Formula	Space group	Case	Theory	Remark	Result	measured
AgAs2Rb5	#166	-	PET-OMat-S (machine-learned potential)	-	mean atomic volume 38.0 Å3/atom	-
Bi3Ca5O12	#189	V_O^{0} center (3-fold site), 40-atom cell, from the pure elements	DFT-PBEsol	-	energy of formation 1.97 eV	-
hexagonal MoTe2	-	La_Mo center, 1 in 8	rVV10	doubtful	substitution energy 0.06 eV	-
SSe5Sn5 (100)	#12	18.3 Å film	r2SCAN+SOC	-	work function Φ 5.18 eV	-
beta1-Ni3Si	-	Be_Si center, 1 in 8	DFT-r2SCAN	-	a-axis lattice constant 3.456 angstrom; avg. dopant–NN distance (12 neighbors) 2.433 angstrom; change in average atomic volume -0.714 %	-
AgAl6Cu	#225	Al_Cu^{0} center, 32-atom cell	DFT-r2SCAN	-	density of states N(E) averaged over approximately EF ± 0.4 eV 0.377 states/eV per atom	-
Mg2PdSn2 (001)	#141	14.7 Å film	DFT-HSE06	-	density of states N(E) averaged over approximately EF ± 0.2 eV 0.339 states/eV per atom	-
Se4Te2Zr3	-	S_Te center in a sheet, 10% S	DFT (LDA)	-	ionization potential 5.35 eV	-
Fe6CoPt	I4/mmm	Ag substituting for Pt, 1 in 4	MS-PBEl	-	density of states N(E) averaged over approximately EF ± 0.4 eV 0.552 states/eV per atom; near-EF spin polarization -33.45 %; total magnetic moment per cell 73.51 Bohr magnetons; highest spin moment of any atom 2.815 Bohr magnetons	-
BaO6OsPb	#149	Xe_i^{0} center, 27-atom cell, from the pure elements	DFT-r2SCAN	-	energy of formation 1.62 eV	-
HfTe6VZr	#146	-	HSE06+D3(BJ)	-	net magnetic moment μ 0.17 μ_B/atom	-
Ir2RuY4 (10-11)	#166	8.1 Å film	BLYP	-	density of states N(E) averaged over approximately EF ± 0.2 eV 0.577 states/eV per atom	-
Ag2Cu3Pt (11-20)	#160	8.1 Å film	DFT-PBEsol	-	specific surface energy 1.57 J/m^2	-
AgAlCoTi	#99	V_Co^{0} center, 32-atom cell	PBEsol+DMFT	-	largest paramagnetic-state d-shell local moment at long times 0.371 Bohr magnetons; instantaneous d-shell moment (maximum over sites) 1.678 Bohr magnetons	-
CuRh2W (100)	#139	7.7 Å film	r2SCAN+SOC	-	density of states N(E) averaged over approximately EF ± 0.2 eV 0.949 states/eV per atom	-
La2OSn	-	(001) slab, about 9 Å thick (on the ordered crystal's own axes), with Lu for the outermost La	DFT-PBEsol	-	density of states N(E) averaged over approximately EF ± 0.2 eV 0.277 states/eV per atom	-
ZrTeS4	-	Nb substituting for Te in a sheet, 1 in 6	DFT (LDA)	doubtful: it includes the strain energy of another functional's geometry	substitution energy -2.90 eV	-
Ga2YZn	#123	Ga_Zn^{0} center, 32-atom cell, from the pure elements	DFT-r2SCAN	-	energy of formation -0.32 eV	-
Ag5Pd (100)	#65	8.1 Å film	HSE12	-	work function Φ 4.28 eV	-
S5Se5Sn3Zr2	#156	V_Zr^{0} center (next to 3 S and 3 Se), 45-atom cell, from the pure elements	r2SCAN+D3(BJ)	-	energy of formation 7.29 eV	-
FeIn2S4	I-42m	(101) surface, 9.9 Å film	DFT-r2SCAN	-	calculated bandgap 0.21 eV	bulk FeIn2S4 (alloy, Fd-3m): band gap 1.38 eV (300 K, optical transmission)
Hf2N4Zr3	#164	-	BEEF-vdW	-	density of states N(E) averaged over approximately EF ± 0.2 eV 0.490 states/eV per atom	-
Co2CuHf3 (110)	#123	8.9 Å film	DFT-PBEsol	-	work function Φ 3.96 eV	-
Pd2RhV2 (110)	#139	5.7 Å film	r2SCAN+SOC	doubtful: it includes the strain energy of another functional's geometry	specific surface energy 2.39 J/m^2	-